First-principles data

Formula; Space group; Case; experiment; Theory; Remark; Result
tetragonal CaCuS₂; P4/mmm, #123; -; -; SevenNet-l3i5 (machine-learned potential); -; atomic volume 20.1 Å^3/atom
tetragonal LaNi₂B₂C; I4/mmm, #139; -; -; CHGNet 0.3.0 (machine-learned potential); -; atomic volume 11.8 Å^3/atom
diamond (C); -; at 4 GPa; C (diamond, Fd-3m) at ambient pressure: smallest direct gap 7.3 eV (Γ25'v to Γ15c); GW (G0W0 from PBE); -; calculated minimum vertical band gap 7.404 eV
2H-SiC; -; +4.5% (101̄0) biaxial strain; "unstrained SiC (3C, F-43m): Debye temperature 1200 K (quoted as acoustic-phonon Debye temperature, approximate); unstrained SiC (phase not stated): transverse speed of sound 7.27 km/s; unstrained SiC (α, P63mc): longitudinal speed of sound 12200 m/s (ceramic)"; GGA-PBEsol; -; "isotropic aggregate V_P 11.38 km/s; aggregate shear-wave velocity V_S 7.525 km/s; Debye temperature from elastic constants 1098 K"
sphalerite-type CdTe; -; at 4.5 GPa; CdTe (zincblende, F-43m) at ambient pressure: bulk modulus 42 GPa; GGA-PBEsol; -; bulk modulus B 62 GPa
trigonal Rb₂PtC₂; P3̄m1, #164; +1.5% (0001) biaxial strain; -; PET-OMat-S (machine-learned potential); -; "mean phonon thermal conductivity κ_ph at a temperature of 300 K 4.757 W/m·K; κ_L (⊥ c, 300 K) 0.948 W/m·K; lattice thermal conductivity in the c direction at 300 K 12.38 W/m·K; directionally averaged lattice thermal conductivity at 300 K without isotope scattering 4.804 W/m·K"
B1 ZrN; -; -; bulk modulus 248 GPa; GGA-PBEsol; -; bulk modulus B 270 GPa
TaVC2; P-6m2; -; -; GGA-PBEsol; -; atomic volume 10.2 Å^3/atom
wurtzite CdSe; -; at 1 GPa; CdSe (wurtzite, P63mc) at ambient pressure: band gap 1.73 eV; HSE06; -; calculated E_gap 1.36 eV
rocksaline MgMoN₂; -; at 12 GPa; MgMoN2 (P63/mmc) at ambient pressure: volume 9.68 Å³/atom (298 K, diffraction); GGA-PBEsol; -; atomic volume 9.2 Å^3/atom
orthorhombic NaNO₂; Imm2, #44; +0.5% (010) biaxial strain; -; GLLB-SC; -; electron effective mass m* 2.42 m₀
tetragonal Ca₃BN₃; P4/mmm, #123; -3.6% (001) biaxial strain; unstrained Ca3BN3 (P4/mmm): volume 14.78 Å³/atom (diffraction); MS2; -; atomic volume 14.0 Å^3/atom
delafossite LaCuO₂; -; -; volume 18.10 Å³/atom (diffraction); GGA-PBE; -; atomic volume 18.5 Å^3/atom
CaSe; Fm-3m; on the lattice of CaS; unstrained CaSe (Fm-3m): smallest direct gap 4.9 eV; GW (G0W0 from PBE); -; calculated minimum vertical band gap 4.247 eV
CdPb3F8; Pm-3m; -; -; GGA-PBE; -; electron effective mass m* 1.63 m₀
cubic LiF; Fm3̄m, #225; -0.5% (111) biaxial strain; -; revPBE; doubtful; directionally averaged hole effective mass (harmonic mean) 2.365 m₀